monoclinic Sn₃Au₃PdIn (Pm) was studied in LDA (remark: doubtful: it includes the strain energy of another functional's geometry), where its ΔHf equals -0.20 eV per atom.
A neutral Se vacancy (site 3 of 3) in HfSeTe (P3m1) (36-atom cell, from the pure elements) was studied in PBE+D3(BJ), where its defect formation enthalpy ΔHf equals 4.14 eV.
monoclinic BiAg₂O₃ (Pc) was studied in PBEsol, where its a equals 6.041 Å, its b lattice parameter equals 6.246 Å and its c-axis lattice parameter equals 11.29 Å. When BiAg2O3 (Pc) is measured, a = 5.955, b = 6.31 Å (diffraction, on the paper's own axes).
Within MS2, the (101̄0) wurtzite cadmium(II) selenide surface (7.6 Å slab) is found to have an electron affinity of 4.24 eV. In experiments on CdSe (wurtzite, P63mc), the electron affinity is 4.95 eV (300 K).
Within MACE-MPA-0 (machine-learned potential), monoclinic Ti₂TaNbO₈ (C2/m) is found to have a K0 of 196 GPa.
Within PBE, the (10-10) surface of Ti2NbAl3 (P-3m1) (7.8 Å film) is found to have a calculated band gap of 0.00 eV.
Within PBEsol, MnP-type WP (Pnma) is found to have a cell volume per atom of 14.3 Å3/atom. In experiments on WP (Pnma), the volume is 14.39 Å³/atom (diffraction).
Within WC, a (100)-oriented surface of rutile (titania) (11.5 Å slab) (remark: doubtful: it includes the strain energy of another functional's geometry) is found to have a surface energy γ of 0.85 J/m^2. Experiment gives TiO2 (rutile, P42/mnm) a mean surface energy of 2.2 J/m² (calorimetry).
monoclinic Sn₂Sb₄S₃Te₅ (Pm) was studied in rev-vdW-DF2, where its average nearest-neighbor distance for tin atoms equals 2.668 Å.
Within vdW-DF2, the (110) thortveitite-type indium digermanate surface (10.5 Å slab) (remark: doubtful: it includes the strain energy of another functional's geometry) is found to have a surface energy γ of 0.62 J/m^2.
Within LDA, a neutral C self-interstitial (Cᵢ) in rhombohedral TiSi₄C₅ (R3m) (simulation box of 40 atoms) is found to have a calculated maximum gap around the Fermi energy of 0.584 eV and a calculated occupied-unoccupied gap of 0.584 eV.
Within r2SCAN, trigonal CrZrCN (P3m1) is found to have a D(E) averaged from about 0.2 eV below to about 0.2 eV above EF of 0.577 states/eV per atom, a ⟨vF⟩ of 2.889 10⁵ m/s, a spin polarisation of the electronic states near the Fermi level of 51.75 % and a largest atomic spin magnetic moment of 1.982 μB.
hexagonal ordered In₀.₅Ga₀.₅Se (P6̄m2) was studied in PBE+D3(BJ), where its a equals 3.891 Å and its c-axis lattice parameter equals 16.45 Å.
the (101̄0) hexagonal zinc telluride surface (P6₃mc) (11.1 Å slab) was studied in PBE+D4, where its electron affinity equals 3.34 eV. When ZnTe (F-43m) is measured, the electron affinity is 3.5 eV (approximate value).
Within PBE, the (100) orthorhombic RuWO₄ surface (Cmmm) (6.8 Å slab) is found to have an E_vac − EF of 5.64 eV.
Li2TaNbO6 (R-3) was studied in MACE-MPA-0 (machine-learned potential), where its cell volume per atom equals 11.0 Å3/atom.
rhombohedral ordered InP₀.₅Sb₀.₅ (R3m) was studied in PBE+D3 (remark: doubtful: it includes the strain energy of another functional's geometry), where its ΔHf equals -0.14 eV per atom.
Within HSE06, the (100) tetragonal ordered Zr₀.₅Hf₀.₅Se₂ surface (I4̄m2) (7.9 Å slab) is found to have a VBM depth below vacuum of 5.87 eV.
N replacing B (N_B) (site 1 of 2) in hexagonal Sc₃YB₈ (P6/mmm) (1 in every 16 substituted) was studied in AM05, where its D(E) averaged from about 0.4 eV below to about 0.4 eV above EF equals 0.289 states/eV per atom.
Within PET-MAD-S 1.6 (machine-learned potential), monoclinic SiGe₄C₇ (Cm) is found to have a ΔHf of 0.83 eV per atom.
Within PBEsol, the (112̄0) trigonal MoTaCN surface (P3m1) (5.8 Å slab) is found to have an E_vac − EF of 3.92 eV.
the (110) tetragonal SrLi₄N₂ surface (I4₁/amd) (6.7 Å slab) was studied in PBEsol, where its calculated band gap equals 0.00 eV.
the (110) orthorhombic NbTiSi₄ surface (F222) (8.3 Å slab) was studied in PBE (remark: doubtful: it includes the strain energy of another functional's geometry), where its surface energy γ equals 2.38 J/m^2.
A freestanding sheet of orthorhombic ordered Sn₀.₅Ge₀.₅Se (Pmc2₁) (1-layer-thick film) was studied in LDA, where its calculated smallest direct gap equals 1.223 eV.